Calculated properties

We ran optB88-vdW on Sr2TiHfO6 [P4/mmm, #123] (at a pressure of 1.5 GPa) and found that its cell volume per atom is 13.1 Å³ per atom.

When PtCd2 [Fm-3m, #225] is calculated with PBE, the heat of formation is -0.20 eV/atom.

When an atomically thin sheet of ZrSe2 (constrained to the PtSe2 lattice) is calculated with PBEsol, the nearest-neighbor distance averaged over all atoms is 2.669 Å, the vertical height h between the lowest and highest atoms is 3.198 Å and the average nearest-neighbor distance at the 6-coordinate Zr site is 2.669 Å.

We ran PBE on xenotime-type ScPO4 and found that its density ρ is 3.585 g/cm3, its nearest-neighbor distance averaged over all atoms is 1.659 Å, its unit-cell edge length a is 6.673 Å, its c is 5.822 Å and its average nearest-neighbor distance at the 8-coordinate Sc site is 2.227 Å. Experiment gives it a density of 3.7 g/cm³ (tetragonal) and a = 6.574, c = 5.791 Å (diffraction).